DFT results

According to PBEsol, ordered Sc0.5Al0.5N (space group P4/mmm) (biaxially strained by +1.2% in the (100) plane) has a lattice parameter c of 4.367 angstrom, a crystallographic density D_x of 4.091 g/cm3, an avg. NN distance r_NN of 2.155 angstrom, a shortest Al nearest-neighbour distance of 2.155 angstrom, a largest Al–ligand distance in the first coordination shell of 2.183 angstrom and an out-of-plane strain ε_⊥ for the (100) orientation of -0.461 %.

According to r2SCAN, Hf2Nb2CN3 (space group I4/mmm) (at 10 GPa) (remark: doubtful) has a lattice parameter c of 8.885 angstrom and a crystallographic density D_x of 11.28 g/cm3.

According to PBE, rutile germania (+0.8% uniaxial strain parallel to [100]) has a lattice parameter c of 2.902 angstrom, a crystallographic density D_x of 5.913 g/cm3, an avg. NN distance r_NN of 1.900 angstrom, a shortest Ge nearest-neighbour distance of 1.900 angstrom, a largest Ge–ligand distance in the first coordination shell of 1.956 angstrom and an average transverse strain of -0.231 %. In experiments on unstrained GeO2 (rutile, P42/mnm), a = 4.403, c = 2.865 Å and the density is 6.2777 g/cm³ (298 K, X-ray density).

At the PBEsol level, tetragonal PbTiO3 (space group P4mm) (+3% uniaxial strain along [001]) (remark: doubtful) shows a lattice parameter c of 4.385 angstrom. In the lab, unstrained PbTiO3 (tetragonal perovskite, P4mm) shows a = 3.904, c = 4.15 Å (298 K).

At the PBEsol level, scheelite-type potassium perruthenate (biaxially strained by +3% in the (110) plane) shows a lattice parameter c of 12.96 angstrom, a crystallographic density D_x of 3.280 g/cm3, an avg. NN distance r_NN of 1.905 angstrom, a shortest Ru nearest-neighbour distance of 1.730 angstrom, a largest Ru–ligand distance in the first coordination shell of 1.730 angstrom and an out-of-plane strain ε_⊥ for the (110) orientation of -2.174 %. Experimentally, unstrained KRuO4 (I41/a) has a density of 3.32 g/cm³. Experimentally, unstrained KRuO4 (scheelite, I41/a) has a = 5.61, c = 12.99 Å.

According to PBEsol, α-magnesium antimonide (biaxially strained by -3% in the (10-10) plane) has a lattice parameter c of 6.969 angstrom, a crystallographic density D_x of 4.203 g/cm3, an avg. NN distance r_NN of 2.845 angstrom, a shortest Sb nearest-neighbour distance of 2.807 angstrom, a largest Sb–ligand distance in the first coordination shell of 3.159 angstrom and an out-of-plane strain ε_⊥ for the (10-10) orientation of 2.923 %. In experiments on unstrained Mg3Sb2 (La2O3 type, P-3m1), a = 4.58, c = 7.24 Å. In experiments on unstrained Mg3Sb2 (hexagonal, P-3m1), the density is 3.99 g/cm³ (298 K).

At the PBEsol level, Li2AlGa2As (space group P3m1) (+1.5% biaxial strain in the (10-10) plane) shows a lattice parameter c of 6.870 angstrom, a crystallographic density D_x of 3.872 g/cm3, an avg. NN distance r_NN of 2.648 angstrom, a shortest Li nearest-neighbour distance of 2.757 angstrom, a largest Li–ligand distance in the first coordination shell of 3.105 angstrom and an out-of-plane strain ε_⊥ for the (10-10) orientation of -1.157 %.

According to PBE, Hg2BiBr (space group R-3m) (under 6 GPa pressure) (remark: doubtful) has a lattice parameter c of 22.26 angstrom.

At the PBEsol level, ordered Hf0.5Ti0.5N (space group P4/mmm) (biaxially strained by -1% in the (100) plane) shows a lattice parameter c of 4.324 angstrom, a crystallographic density D_x of 10.24 g/cm3, an avg. NN distance r_NN of 2.162 angstrom, a shortest Ti nearest-neighbour distance of 2.162 angstrom, a largest Ti–ligand distance in the first coordination shell of 2.185 angstrom and an out-of-plane strain ε_⊥ for the (100) orientation of 0.626 %.

At the PBEsol level, Al7As6Sb (space group I-4m2) (remark: doubtful) shows a lattice parameter c of 40.17 angstrom.

At the PBEsol level, Ge3N4 (space group P31c) (+1% biaxial strain in the (10-10) plane) shows a lattice parameter c of 6.011 angstrom, a crystallographic density D_x of 5.147 g/cm3, an avg. NN distance r_NN of 1.842 angstrom, a shortest N nearest-neighbour distance of 1.835 angstrom, a largest N–ligand distance in the first coordination shell of 1.862 angstrom and an out-of-plane strain ε_⊥ for the (10-10) orientation of -0.747 %. Measurements on unstrained Ge3N4 (α, P31c) find a = 8.202, c = 5.941 Å and a density of 5.25 g/cm³.

At the r2SCAN level, MgZnSi2As4 (space group I-4) (-1.2% uniaxial strain parallel to [110]) shows a lattice parameter c of 10.96 angstrom, a crystallographic density D_x of 4.143 g/cm3, an avg. NN distance r_NN of 2.398 angstrom, a shortest Si nearest-neighbour distance of 2.356 angstrom, a largest Si–ligand distance in the first coordination shell of 2.371 angstrom and an average transverse strain of 0.340 %.

At the LDA level, CdZnSn2O6 (space group R3) (-0.75% biaxial strain in the (10-10) plane) shows a lattice parameter c of 14.11 angstrom, a crystallographic density D_x of 7.231 g/cm3, an avg. NN distance r_NN of 2.040 angstrom, a shortest O nearest-neighbour distance of 2.014 angstrom, a largest O–ligand distance in the first coordination shell of 2.266 angstrom and an out-of-plane strain ε_⊥ for the (10-10) orientation of 0.709 %.

According to PBEsol, rutile titania (biaxially strained by +1.2% in the (100) plane) has a lattice parameter c of 2.978 angstrom, a crystallographic density D_x of 4.235 g/cm3, an avg. NN distance r_NN of 1.955 angstrom, a shortest O nearest-neighbour distance of 1.955 angstrom, a largest O–ligand distance in the first coordination shell of 1.978 angstrom and an out-of-plane strain ε_⊥ for the (100) orientation of -1.531 %. Measurements on unstrained TiO2 (rutile type, P42/mnm) find a = 4.6, c = 2.94 Å. Measurements on unstrained TiO2 (rutile, P42/mnm) find a density of 4.26 g/cm³ (specific gravity).

According to PBEsol, Ce2BiO2 (space group I4/mmm) (biaxially strained by +3% in the (100) plane) has a lattice parameter c of 13.15 angstrom, a crystallographic density D_x of 8.276 g/cm3, an avg. NN distance r_NN of 2.537 angstrom, a shortest O nearest-neighbour distance of 2.293 angstrom, a largest O–ligand distance in the first coordination shell of 2.360 angstrom and an out-of-plane strain ε_⊥ for the (100) orientation of -2.228 %. Experimentally, unstrained Ce2BiO2 (I4/mmm) has c = 13.74 Å (powder).

At the PBEsol level, Rb2TeCl3Br3 (space group R3m) (+4.5% uniaxial strain parallel to [11-20]) shows a lattice parameter c of 17.89 angstrom, a crystallographic density D_x of 3.634 g/cm3, an avg. NN distance r_NN of 2.841 angstrom, a shortest Cl nearest-neighbour distance of 2.539 angstrom, a largest Cl–ligand distance in the first coordination shell of 2.546 angstrom and an average transverse strain of -1.202 %.

According to PBE, ScB3O6 (space group C2) (remark: doubtful) has a lattice parameter c of 6.533 angstrom.

According to rev-vdW-DF2, h-boron nitride (space group P63/mmc) (+1% uniaxial strain parallel to [11-20]) has a lattice parameter c of 6.551 angstrom, a crystallographic density D_x of 2.288 g/cm3, an avg. NN distance r_NN of 1.449 angstrom, a shortest N nearest-neighbour distance of 1.449 angstrom, a largest N–ligand distance in the first coordination shell of 1.457 angstrom and an average transverse strain of -0.084 %. In experiments on unstrained BN (hexagonal (layered), P63/mmc), a = 2.504, c = 6.661 Å. In experiments on unstrained BN (layered, graphite-like, P63/mmc), the density is 2.25 g/cm³.

According to PBEsol, Pb3Ti2SnO9 (space group P4mm) (+1% biaxial strain in the (100) plane) has a lattice parameter c of 12.55 angstrom, a crystallographic density D_x of 8.323 g/cm3, an avg. NN distance r_NN of 2.047 angstrom, a shortest Pb nearest-neighbour distance of 2.505 angstrom, a largest Pb–ligand distance in the first coordination shell of 3.159 angstrom and an out-of-plane strain ε_⊥ for the (100) orientation of -0.801 %.

At the PBE level, Ba2TiSnO6 (space group P4/mmm) (biaxially strained by -1.6% in the (100) plane) shows a lattice parameter c of 8.040 angstrom, a crystallographic density D_x of 6.612 g/cm3, an avg. NN distance r_NN of 2.163 angstrom, a shortest Ti nearest-neighbour distance of 1.934 angstrom, a largest Ti–ligand distance in the first coordination shell of 2.077 angstrom and an out-of-plane strain ε_⊥ for the (100) orientation of 1.154 %.

At the PBE level, Zr2InS3 (space group P-3m1) (remark: doubtful) shows a lattice parameter c of 11.34 angstrom.

At the PBE level, Ga2BAs3 (space group P3m1) (biaxially strained by +1.2% in the (10-10) plane) shows a lattice parameter c of 9.678 angstrom, a crystallographic density D_x of 4.958 g/cm3, an avg. NN distance r_NN of 2.296 angstrom, a shortest As nearest-neighbour distance of 2.094 angstrom, a largest As–ligand distance in the first coordination shell of 2.516 angstrom and an out-of-plane strain ε_⊥ for the (10-10) orientation of -0.735 %.

At the PBEsol level, K5AuAs2 (space group P63/mmc) (+0.8% biaxial strain in the (10-10) plane) shows a lattice parameter c of 19.30 angstrom, a crystallographic density D_x of 3.311 g/cm3, an avg. NN distance r_NN of 2.992 angstrom, a shortest As nearest-neighbour distance of 2.479 angstrom, a largest As–ligand distance in the first coordination shell of 2.479 angstrom and an out-of-plane strain ε_⊥ for the (10-10) orientation of -0.469 %. In experiments on unstrained K5AuAs2 (P63/mmc), a = 5.73, c = 19.216 Å (diffraction).

At the PBEsol level, YScInN3 (space group P3m1) (biaxially strained by -1.6% in the (10-10) plane) shows a lattice parameter c of 7.823 angstrom, a crystallographic density D_x of 6.495 g/cm3, an avg. NN distance r_NN of 2.278 angstrom, a shortest In nearest-neighbour distance of 2.294 angstrom, a largest In–ligand distance in the first coordination shell of 2.382 angstrom and an out-of-plane strain ε_⊥ for the (10-10) orientation of 1.030 %.

At the PBEsol level, Hf2ZrTiN4 (space group R3m) (+0.5% uniaxial strain parallel to [11-20]) shows a lattice parameter c of 30.68 angstrom, a crystallographic density D_x of 10.41 g/cm3, an avg. NN distance r_NN of 2.202 angstrom, a shortest Zr nearest-neighbour distance of 2.249 angstrom, a largest Zr–ligand distance in the first coordination shell of 2.282 angstrom and an average transverse strain of -0.135 %.

At the r2SCAN level, CaCdZn10 (space group P6/mmm) (+3.6% uniaxial strain parallel to [11-20]) shows a lattice parameter c of 8.405 angstrom, a crystallographic density D_x of 6.627 g/cm3, an avg. NN distance r_NN of 2.639 angstrom, a shortest Ca nearest-neighbour distance of 3.008 angstrom, a largest Ca–ligand distance in the first coordination shell of 3.467 angstrom and an average transverse strain of -1.528 %.

According to PBE, NaLiBa2As2 (space group P-62m) (biaxially strained by +3% in the (10-10) plane) has a lattice parameter c of 9.767 angstrom, a crystallographic density D_x of 4.124 g/cm3, an avg. NN distance r_NN of 3.087 angstrom, a shortest Na nearest-neighbour distance of 3.042 angstrom, a largest Na–ligand distance in the first coordination shell of 3.878 angstrom and an out-of-plane strain ε_⊥ for the (10-10) orientation of -2.462 %.

According to PBE, RbKMnF4 (space group I4mm) (biaxially strained by +3% in the (100) plane) has a lattice parameter c of 14.13 angstrom, a crystallographic density D_x of 3.228 g/cm3, an avg. NN distance r_NN of 2.345 angstrom, a shortest F nearest-neighbour distance of 2.107 angstrom, a largest F–ligand distance in the first coordination shell of 2.209 angstrom and an out-of-plane strain ε_⊥ for the (100) orientation of -1.719 %.

At the PBEsol level, YSc2N3 (space group P-3m1) (biaxially strained by -1% in the (10-10) plane) shows a lattice parameter c of 7.894 angstrom, a crystallographic density D_x of 5.083 g/cm3, an avg. NN distance r_NN of 2.269 angstrom, a shortest Y nearest-neighbour distance of 2.351 angstrom, a largest Y–ligand distance in the first coordination shell of 2.362 angstrom and an out-of-plane strain ε_⊥ for the (10-10) orientation of 0.519 %.

At the PBEsol level, Cu2GaAlO4 (space group P-3m1) (biaxially strained by +1.2% in the (10-10) plane) shows a lattice parameter c of 11.48 angstrom, a crystallographic density D_x of 5.655 g/cm3, an avg. NN distance r_NN of 1.886 angstrom, a shortest Ga nearest-neighbour distance of 1.971 angstrom, a largest Ga–ligand distance in the first coordination shell of 1.988 angstrom and an out-of-plane strain ε_⊥ for the (10-10) orientation of -0.806 %.

According to PBE+D3(BJ), AgO4I (space group I-42m) (remark: doubtful) has a lattice parameter c of 7.210 angstrom, an avg. NN distance r_NN of 1.938 angstrom, a shortest O nearest-neighbour distance of 1.843 angstrom and a largest O–ligand distance in the first coordination shell of 1.843 angstrom.

At the PBE level, Sn2Te2SeS (space group Pm) (remark: doubtful) shows a lattice parameter c of 6.941 angstrom.